Computed values

| formula | space group | system | functional | remark | result | lab value |
|---|---|---|---|---|---|---|
| AlNb$_2$C MAX phase | P6$_3$/mmc | +1.2% strain applied along the [11-20] axis | r2SCAN | - | lattice constant a 3.107 Å; lattice constant c 13.88 Å; density 6.389 g/cm³; mean distance to the nearest neighbour 2.351 Å; shortest distance from C to its first shell of neighbours 2.180 Å; longest distance from C to its first shell of neighbours 2.192 Å | unstrained AlNb2C (P63/mmc): a = 3.107, c = 13.888 Å (X-ray diffraction), density = 6.34 g/cm³ (polycrystal) |
| rhombohedral ZnPbTe$_2$ | R3m | (0001) biaxial strain, ε = -2% | HSE06+D3 | - | calculated band gap 1.21 eV | - |
| tetragonal PtCoTi$_4$ | P4/mmm | - | PBEsol | - | bulk modulus 167 GPa | - |
| tetragonal AlCo$_4$Ti$_5$ | P4/mmm | (110) biaxial strain, ε = -2% | PBEsol+SOC | doubtful | net moment 0.22 μB/atom | - |